First-principles data

Formula, Space group, Case, Method, Result, observed
GaAl2N3, Cm, -, DFT (r2SCAN), lattice thermal conductivity in its best direction at 300 K by the Boltzmann equation in r2SCAN 155.99 W/(m K); mean lattice thermal conductivity with one isotope of each element at 300 K by the Boltzmann equation in r2SCAN 134.59 W/(m K); share of the heat-carrying phonons' scattering that is by four-phonon collisions at 300 K by the Boltzmann equation in r2SCAN 1.9 %; free path beyond which half of the heat is carried at 300 K by the Boltzmann equation in r2SCAN 624.8 nm; lattice thermal conductivity along a at 300 K by the Boltzmann equation in r2SCAN 110.27 W/(m K); lattice thermal conductivity along b at 300 K by the Boltzmann equation in r2SCAN 155.99 W/(m K), -
BaSb2O6, P-31m, -, DFT (r2SCAN), lattice thermal conductivity in its best direction at 300 K by the Boltzmann equation in r2SCAN 10.53 W/(m K), -
TaCu3Te2Se2, Cmm2, -, DFT (r2SCAN), lattice thermal conductivity in its best direction at 300 K by the Boltzmann equation in r2SCAN 4.35 W/(m K), -
AlScCO, P6_3mc, -, DFT (r2SCAN), lattice thermal conductivity in its best direction at 300 K by the Boltzmann equation in r2SCAN 27.74 W/(m K), -
rhombohedral bismuth telluride, R-3m, temperature: 300, r2SCAN+D4, lattice thermal conductivity in its best direction at 300 K by the Boltzmann equation in r2SCAN 2.20 W/(m K); mean lattice thermal conductivity with one isotope of each element at 300 K by the Boltzmann equation in r2SCAN 1.71 W/(m K); share of the heat-carrying phonons' scattering that is by four-phonon collisions at 300 K by the Boltzmann equation in r2SCAN 9.0 %; free path beyond which half of the heat is carried at 300 K by the Boltzmann equation in r2SCAN 29.9 nm; lattice thermal conductivity along a at 300 K by the Boltzmann equation in r2SCAN 2.20 W/(m K); lattice thermal conductivity along b at 300 K by the Boltzmann equation in r2SCAN 2.20 W/(m K), "thermal conductivity = 1.77 W/(m K) (in the basal plane, 300 K, less the electrons' part, lattice part)"
ordered In1.5Al0.5O3, R-3, -, DFT (r2SCAN), lattice thermal conductivity in its best direction at 300 K by the Boltzmann equation in r2SCAN 13.59 W/(m K), -
Zr5Sc2O13, R3, -, DFT (r2SCAN), lattice thermal conductivity in its best direction at 300 K by the Boltzmann equation in r2SCAN 2.10 W/(m K), -
ordered Cd0.25Zn0.75Se, P-43m, -, DFT (r2SCAN), lattice thermal conductivity in its best direction at 300 K by the Boltzmann equation in r2SCAN 8.30 W/(m K); rise in the lattice thermal conductivity in r2SCAN at 300 K with one isotope of each element 2.7 %, -
Ag2InGaS4, I-4, -, DFT (r2SCAN), lattice thermal conductivity in its best direction at 300 K by the Boltzmann equation in r2SCAN 0.87 W/(m K), -
zinc-blende ZnTe, -, temperature: 300, DFT (r2SCAN), lattice thermal conductivity in its best direction at 300 K by the Boltzmann equation in r2SCAN 19.19 W/(m K); mean lattice thermal conductivity with one isotope of each element at 300 K by the Boltzmann equation in r2SCAN 20.02 W/(m K); share of the heat-carrying phonons' scattering that is by four-phonon collisions at 300 K by the Boltzmann equation in r2SCAN 23.4 %; free path beyond which half of the heat is carried at 300 K by the Boltzmann equation in r2SCAN 464.2 nm; lattice thermal conductivity along a at 300 K by the Boltzmann equation in r2SCAN 19.19 W/(m K); lattice thermal conductivity along b at 300 K by the Boltzmann equation in r2SCAN 19.19 W/(m K), "thermal conductivity = 0.18 W/(cm K) (cubic, 300 K)"
Pb2CaO3, Pnma, -, r2SCAN+rVV10, lattice thermal conductivity in its best direction at 300 K by the Boltzmann equation in r2SCAN 6.55 W/(m K), -
orthorhombic magnesium germanium nitride, Pna2_1, -, DFT (r2SCAN), lattice thermal conductivity in its best direction at 300 K by the Boltzmann equation in r2SCAN 67.59 W/(m K), -
orthorhombic arsenic pentoxide, -, -, r2SCAN+rVV10, lattice thermal conductivity in its best direction at 300 K by the Boltzmann equation in r2SCAN 9.44 W/(m K), -
Zn2GeS4, I-42m, -, DFT (r2SCAN), lattice thermal conductivity in its best direction at 300 K by the Boltzmann equation in r2SCAN 16.82 W/(m K), -
ScLa3O6, Ia-3, temperature: 300, DFT (r2SCAN), lattice thermal conductivity in its best direction at 300 K by the Boltzmann equation in r2SCAN 2.64 W/(m K); mean lattice thermal conductivity with one isotope of each element at 300 K by the Boltzmann equation in r2SCAN 2.66 W/(m K); share of the heat-carrying phonons' scattering that is by four-phonon collisions at 300 K by the Boltzmann equation in r2SCAN 3.7 %; free path beyond which half of the heat is carried at 300 K by the Boltzmann equation in r2SCAN 29.9 nm; lattice thermal conductivity along a at 300 K by the Boltzmann equation in r2SCAN 2.64 W/(m K); lattice thermal conductivity along b at 300 K by the Boltzmann equation in r2SCAN 2.64 W/(m K), -
chalcopyrite silver gallium telluride, -, -, DFT (r2SCAN), lattice thermal conductivity in its best direction at 300 K by the Boltzmann equation in r2SCAN 1.73 W/(m K), -